crystal; space group; system; method; result; expt.
BiSc₆AlN₈; Pmm2, #25; -; DFT-PBE; density of states within about 0.4 eV of the Fermi level 0.076 states/eV per atom; -
GaS; -; free-standing 2D crystal, uniaxial Δa/a_0 = -0.8%, with a the shortest lattice vector; SCAN; electron affinity 3.51 eV; -
B20 NiSi; P213; -; DFT-PBE; volume 11.5 Å³/atom; NiSi (Pnma): volume = 12.10 Å³/atom (diffraction)
SnGe; P6₃mc, #186; -; GFN1-xTB (tight binding); "transverse speed of sound in a polycrystal 1.998 km/s; elastic Debye temperature 219.3 K"; -
GeSiO₄; P2₁, #4; under biaxial strain of +1.6% in the (001) plane; DFT-PBEsol; "energy relative to the unstrained cell 0.515 meV/atom; mean in-plane stress, positive in tension 0.704 GPa"; -
CdZnTe₂; P3m1, #156; -; HSE06@PBE; calculated smallest direct gap 1.604 eV; -
TiNbGe₂Si₂; C2, #5; [100] axis strained uniaxially by -0.5%; DFT-PBEsol; "longest distance from Ge to its first shell of neighbours 3.289 Å; mean transverse strain 0.083 %"; -
Na₄SnO₃; Cc, #9; under biaxial strain of -1.6% in the (100) plane; PBEsol+D3(BJ); "hole mass (harmonic mean over directions) 2.146 m_e; energy relative to the unstrained cell 1.961 meV/atom; mean in-plane stress, positive in tension -1.362 GPa"; -